Calculations on BeAl2GeO6 (Pna21) with r²SCAN yield a mean atomic volume of 9 A^3/atom. Calculations on Ir3Os3W2 (P21/m) with PBEsol yield a mean atomic volume of 14 A^3/atom. Calculations on Tc2Mo2Ti3 (R-3m) with r²SCAN yield a mean atomic volume of 15 A^3/atom. With r²SCAN, we obtain for lithium bismuthate (R-3) a mean atomic volume of 12 A^3/atom. Calculations on Hf2Pb2Ge11O30 (P-31m) with r2SCAN+rVV10 yield a mean atomic volume of 10 A^3/atom. With r²SCAN, we obtain for MoSi2-type AlAu2 a mean atomic volume of 16 A^3/atom. Calculations on Sc4CsGeS4 (R-3m) with r²SCAN yield a mean atomic volume of 22 A^3/atom. Calculations on silver(I) iodide (Pnma) with HSE06+D3 yield a mean atomic volume of 29 A^3/atom. Experiment gives AgI (P6mm) a volume of 34.45 Å³/atom (diffraction). Calculations on Nb2TaO6 (P42/mnm) with r²SCAN yield a mean atomic volume of 12 A^3/atom. Calculations on Ti2InLaSb2O12 (P312) with r²SCAN yield a mean atomic volume of 13 A^3/atom. With r²SCAN, we obtain for V8Ag7O24 (C2) a mean atomic volume of 15 A^3/atom. With r²SCAN, we obtain for Be2TaYSi2 (P-3m1) a mean atomic volume of 15 A^3/atom. Calculations on In5Ru8Hf5 (I4/m) with r²SCAN yield a mean atomic volume of 18 A^3/atom. Calculations on La5LiSi4ON10 (P1) with r²SCAN yield a mean atomic volume of 14 A^3/atom. With r²SCAN, we obtain for AlFeIr2 (Fm-3m) a mean atomic volume of 14 A^3/atom. With r2SCANh, we obtain for AgSrAs (P63/mmc) a mean atomic volume of 25 A^3/atom. Experimentally, it has a volume of 24.55 Å³/atom (diffraction). Calculations on palladium dioxide (Pnnm) with r2SCAN+rVV10 yield a mean atomic volume of 10 A^3/atom. With r2SCAN+rVV10, we obtain for CrScMnO8 (Pmmn) a mean atomic volume of 17 A^3/atom. Calculations on rocksalt strontium telluride (non-spin-polarized) with r2SCAN+rVV10 yield a mean atomic volume of 37 A^3/atom. Calculations on TiMg2O3 (R3m) with r²SCAN yield a mean atomic volume of 9 A^3/atom. Calculations on Ga16Os7Hf6 (Fm-3m) with r²SCAN yield a mean atomic volume of 16 A^3/atom. With r2SCAN+rVV10, we obtain for ThTi2O6 (C2/m) a mean atomic volume of 13 A^3/atom. Experimentally, ThTi2O6 (C2/m) has a volume of 12.84 Å³/atom (diffraction). Calculations on zinc aluminum telluride (Ama2) with HSE06 yield a mean atomic volume of 31 A^3/atom. Calculations on Co2UB2 (I4/mmm) with r²SCAN yield a mean atomic volume of 12 A^3/atom.